DFT results

When Mg2HfZrO6 (space group P4/mmm) is calculated with GGA-PBEsol, the atomic volume is 13.3 Å^3/atom.
When Sr<sub>2</sub>AsVO<sub>6</sub> (space group No. 123) is calculated with MACE-MPA-0 (machine-learned potential), the atomic volume is 12.2 Å^3/atom.
We ran PBE+D3(BJ) on WMo3S6Se2 (space group Pm) (-1% uniaxial strain along [010]) and found that its atomic volume is 17.8 Å^3/atom.
When the lanthanum nickel oxide La<sub>4</sub>Ni<sub>3</sub>O<sub>10</sub> (space group No. 139) (biaxially strained by -0.8% in the (001) plane) is calculated with PET-OMat-S (machine-learned potential), the atomic volume is 12.2 Å^3/atom. As measured, unstrained La4Ni3O10 (Cmce) has a volume of 12.16 Å³/atom (diffraction).
When cubic GeTe (space group Fm-3m) is calculated with PW91, the atomic volume is 27.3 Å^3/atom. Experiment gives it a volume of 27.16 Å³/atom (diffraction).
We ran CHGNet 0.3.0+D3(BJ) (machine-learned potential) on ordered Mo<sub>0.75</sub>W<sub>0.25</sub>Se<sub>2</sub> (space group No. 25) and found that its atomic volume is 19.8 Å^3/atom.
When ZnSiS<sub>3</sub> (space group No. 161) is calculated with GGA-PBE, the atomic volume is 17.3 Å^3/atom.
We ran Stillinger-Weber (force field) on Cd3ZnS3Se (space group Pm) (+2.25% uniaxial strain along [010]) and found that its atomic volume is 24.6 Å^3/atom.
When Ba<sub>2</sub>SbNbO<sub>6</sub> (space group No. 123) is calculated with SCAN, the atomic volume is 15.1 Å^3/atom.
We ran rev-vdW-DF2 on Pt3SSe5 (space group P3m1) and found that its atomic volume is 20.2 Å^3/atom.
We ran GGA-PBE on LaBiAl2O6 (space group I-42m) and found that its atomic volume is 11.1 Å^3/atom.
When hcp Au (biaxially strained by -0.5% in the (11-20) plane) is calculated with GGA-PBE, the atomic volume is 18.0 Å^3/atom. In experiments on unstrained Au (P63/mmc), the volume is 17.77 Å³/atom (diffraction).
We ran LDA on ordered NaTa<sub>0.5</sub>Nb<sub>0.5</sub>O<sub>3</sub> (space group No. 123) (uniaxial strain ε = +1.2% along [110]) and found that its atomic volume is 12.1 Å^3/atom.
When the rubidium indium copper chloride Rb<sub>2</sub>InCuCl<sub>6</sub> (space group No. 225) (biaxially strained by +1.2% in the (001) plane) is calculated with GGA-PBEsol, the atomic volume is 25.2 Å^3/atom.
We ran r²SCAN+rVV10 on AlB<sub>2</sub>N<sub>3</sub> (space group No. 42) and found that its atomic volume is 10.0 Å^3/atom.
We ran GGA-PBEsol on ordered Zr<sub>0.125</sub>Ti<sub>0.875</sub>N (space group No. 12) (biaxially strained by -0.5% in the (001) plane) and found that its atomic volume is 9.6 Å^3/atom.